formula, space group, system, method, remark, result, measured
thortveitite-type In2Ge2O7, C2/m, +1% uniaxial strain along [010], rev-vdW-DF2, -, calculated smallest valence-to-conduction band gap at the same k-point 1.931 eV, unstrained In2Ge2O7 (C2/m): band gap = 4.43 eV
zinc-blende CdTe, F-43m, +1.2% uniaxial strain along [001], Stillinger-Weber (force field), -, strain energy Es 0.498 meV per atom; axial stress under uniaxial loading (tensile positive) 0.389 GPa, -
SiGeP2O, P2_1, +1.5% biaxial strain in the (010) plane, PBEsol, -, volume 19.0 Å3/atom, -
vacancy-ordered double perovskite Cs2SnCl6, Fm-3m, -, PET-MAD-S 1.6 (machine-learned potential), -, longitudinal sound speed in the polycrystalline material 2.453 km s⁻¹; polycrystalline transverse sound velocity 1.421 km s⁻¹; elastic Debye temperature θD 148.0 K, -
T′-neodymium copper oxide, I4/mmm, -, PBE, -, cell parameter a 3.950 Å; cell parameter along the c axis 11.97 Å; mass per unit volume 7.394 g/cm³; average nearest-neighbor distance ⟨dNN⟩ 2.177 Å; shortest center-to-vertex distance in the Cu coordination polyhedron 1.975 Å; d_max from Cu to its first coordination shell 1.975 Å, "a = 3.94, c = 12.15 Å (tetragonal), density = 7.3 g/cm³ (tetragonal)"
fluorite-type CuAl2, -, at 5 GPa, PBEsol, without LO-TO splitting, highest optical phonon frequency at Γ 312 cm⁻¹, -
ordered Sc0.75In0.25N, C2/m, at 3 GPa, PBE, without LO-TO splitting, highest optical phonon frequency at Γ 607 cm⁻¹, -
CuPt-ordered In0.5Ga0.5Sb, -, -2% biaxial strain in the (0001) plane, PET-OMat-S (machine-learned potential), -, volume 32.4 Å3/atom, -
W3TaS2Se6, Pm, -, PBE+D3(BJ), -, formation enthalpy -0.70 eV atom⁻¹, -
Ga3O4Cl, P4/mmm, -, PBEsol, -, mass per unit volume 5.108 g/cm³; average nearest-neighbor distance ⟨dNN⟩ 2.101 Å; cell parameter a 3.556 Å; cell parameter along the c axis 7.935 Å; mean distance between the Ga site and its first-shell neighbors 2.033 Å, -
YNaAsBr, R3m, at 8 GPa, GW (G0W0 from PBE), -, calculated band gap 2.30 eV, -
CuIr, P-1, -, PBEsol, -, electronic density of states near the Fermi level (within about 0.2 eV) 1.264 states/eV per atom, -
InBN2, P-4m2, -, HSE06@PBE, -, calculated smallest valence-to-conduction band gap at the same k-point 1.799 eV, -
Sb2Se2Te, -, 2D form, r2SCAN, -, ionization energy 5.66 eV, -
RuCo2NiSi8, Cmmm, -, GFN1-xTB (tight binding), doubtful: it relaxed to a cell whose proportions differ from the given one's by over 8%, lowest ω_opt(Γ) (< 0 if imaginary) 47.03 cm⁻¹, -
Al3Ga4P7, R3m, R3m order with 29% unlike pairs, PBE, -, volume 20.9 Å3/atom, -
RbPb2AsBr2, P-6m2, -, PBE, -, K0 26 GPa, -
indium(II) sulfide (InS), -, "2D form, +1.5% uniaxial strain along a shortest lattice vector", HSE06@PBE, -, electron affinity (EA) 4.22 eV, -
CuCo3, I4/mmm, -, PBEsol, -, electronic density of states near the Fermi level (within about 0.2 eV) 1.265 states/eV per atom; Fermi velocity averaged over the Fermi surface 2.474 10⁵ m/s; spin polarisation near the Fermi level -74.34 %; maximum spin magnetic moment on a single atom 1.716 μB, -
MoLaMgRbO6, F-43m, -, PBE, doubtful, direction-averaged hole mass mh (harmonic mean) 1.607 mₑ, -
Mo7ZrSi8, Pmmm, -, LDA, -, electronic density of states near the Fermi level (within about 0.4 eV) 0.677 states/eV per atom, -
AlGa5N6, Cm, +3% biaxial strain in the (100) plane, RPBE, -, direction-averaged hole mass mh (harmonic mean) 0.394 mₑ; strain energy Es 21.80 meV per atom; ⟨σ∥⟩ (tension positive) 9.346 GPa, -
MgZn3O4, P3m1, -1% biaxial strain in the (0001) plane, HSE06@PBE, -, calculated smallest valence-to-conduction band gap at the same k-point 2.995 eV, "Mg0.25Zn0.75O (alloy, wurtzite, P63mc): band gap = 3.8 eV (film, 300 K, optical absorption)"
Hg2AsI, P3m1, -, WC, -, electronic density of states near the Fermi level (within about 0.2 eV) 0.297 states/eV per atom; Fermi velocity averaged over the Fermi surface 6.669 10⁵ m/s, -
ordered In0.5Sc0.5N, P4/mmm, -, PBE, without LO-TO splitting, highest optical phonon frequency at Γ 492 cm⁻¹, -
NaYBi6, P4/mmm, at 6 GPa, RPBE, -, electronic density of states near the Fermi level (within about 0.2 eV) 0.443 states/eV per atom, -
MoSTe, R3m, +2% uniaxial strain along [1-100], r2SCAN+D3(BJ), without LO-TO splitting, highest optical phonon frequency at Γ 416 cm⁻¹, -
ordered PbS0.2Te0.8, I4/mmm, at 4.5 GPa, HSEsol, -, calculated smallest valence-to-conduction band gap at the same k-point 0.337 eV, -
ordered Hf0.25Zr0.75Se2, P-3m1, +1.6% biaxial strain in the (0001) plane, r2SCAN+rVV10, -, volume 26.1 Å3/atom, -
ordered Ba0.5Sr0.5ZrO3, P4/mmm, P4/mmm order with 33% unlike pairs, rigid-ion Morse (force field), "doubtful: the cells may differ in a second way, such as a distortion that only some of them made, so their differences needn't come from the stated change", volume 14.6 Å3/atom, -
Pt3PO4F3, R3, -, vdW-DF-cx, -, average electron effective mass 0.93 mₑ, -
Hf3ZrO8, P-4m2, "-3% biaxial strain in the (001) plane, other dimensions held", PBE, -, direction-averaged hole mass mh (harmonic mean) 1.108 mₑ; strain energy Es 40.59 meV per atom; ⟨σ∥⟩ (tension positive) -20.05 GPa, -